DFT results

Calculations on P1 S3 Sn1 (P2_1/c, monoclinic) with DFT-r2SCAN (remark: doubtful: it includes the strain energy of another functional's geometry) yield a formation energy per atom of -0.43 eV per atom. Calculations on antifluorite Na2S (Fm-3m) with DFT-r2SCAN (remark: doubtful: it includes the strain energy of another functional's geometry) yield a formation energy per atom of -1.29 eV per atom. Experimentally, Na2S (Fm-3m) has a formation enthalpy of -364.8 kJ/mol (298 K). With MACE-MPA-0 (machine-learned potential), we obtain for Cu1 Ga2 Na1 O4 (P-6m2, hexagonal) a formation energy per atom of -1.57 eV per atom. With MACE-MPA-0 (machine-learned potential), we obtain for O10 Ti1 Zr4 (I4/mmm, tetragonal) a formation energy per atom of -3.32 eV per atom. With DFT-PBE, we obtain for MgCu2-type SrAl2 (remark: doubtful) a formation energy per atom of -0.26 eV per atom. With DFT-PBEsol, we obtain for Al2 As1 P1 (P-4m2, tetragonal) (ordered P-4m2 structure with 22% unlike-atom pairs) a formation energy per atom of -0.50 eV per atom. Calculations on Hf2 O8 Ti1 V1 (C2/m, monoclinic) with DFT-PBE (remark: doubtful: it includes the strain energy of another functional's geometry) yield a formation energy per atom of -3.02 eV per atom. With MACE-MPA-0 (machine-learned potential), we obtain for Cs1 I3 (I4/mmm, tetragonal) (remark: doubtful: it relaxed to a cell whose proportions differ from the given one's by over 8%) a formation energy per atom of -0.84 eV per atom. Experimentally, Cs1 I3 (Pnma) has a formation enthalpy of -361.9 kJ/mol (298.15 K, National Bureau of Standards evaluation of measurements).